[PBEsol] Al4GaN4As (space group I-4m2): volume = 12.5 Å³ per atom
[r²SCAN] Bi2Te3 (space group P21/m): volume = 37.7 Å³ per atom [expt.: Bi2Te3 (R-3m): volume = 33.87 Å³/atom (diffraction)]
[PBEsol] AlAgPtCu (space group F-43m): volume = 14.4 Å³ per atom
[PBEsol] FeSeO (space group P21/c), at 15 GPa: volume = 10.9 Å³ per atom
[PBEsol] NbK3O2SeS (space group Cmc21): volume = 27.8 Å³ per atom
[HISS] CrMo6Ti (space group Cmmm): volume = 14.8 Å³ per atom
[MACE-MPA-0+D3(BJ) (machine-learned potential)] CuC2N3 (space group Cmcm), uniaxially strained by +2% along [001] (remark: doubtful: it relaxed to a cell whose proportions differ from the given one's by over 8%): volume = 12.8 Å³ per atom
[PBEsol] Rb2LaBiS4 (space group P2/m), at 1 GPa: volume = 28.2 Å³ per atom
[PET-OMAD-S+D3(BJ) (machine-learned potential)] C7H6N2 (space group P21), at 1 GPa: volume = 8.4 Å³ per atom [expt.: C7H6N2 (P21) at ambient pressure: volume = 9.55 Å³/atom (110 K, diffraction)]
[PBEsol] HfGe2Si3N8 (space group Cc): volume = 12.1 Å³ per atom
[r²SCAN] NiCo2MoSi5 (space group Cm), uniaxially strained by +0.5% along [001]: volume = 13.2 Å³ per atom
[SevenNet-0 (machine-learned potential)] Sc2LuLa3O9 (space group P3m1), biaxially strained by -1% in the (0001) plane: volume = 14.0 Å³ per atom
[LDA] Au5Ta (space group P4/mmm): volume = 16.6 Å³ per atom
[PBEsol] eta-AuSn4 (space group Ccce), +1.2% uniaxial strain along [100]: volume = 25.0 Å³ per atom [expt.: unstrained AuSn4 (Aea2): volume = 24.84 Å³/atom (diffraction)]
[HSEsol] Mo4AlGeC2 (space group P-6m2), +1.2% biaxial strain in the (10-10) plane: volume = 13.1 Å³ per atom
[r²SCAN] Cd3Be2Se4Te (space group Imm2): volume = 25.0 Å³ per atom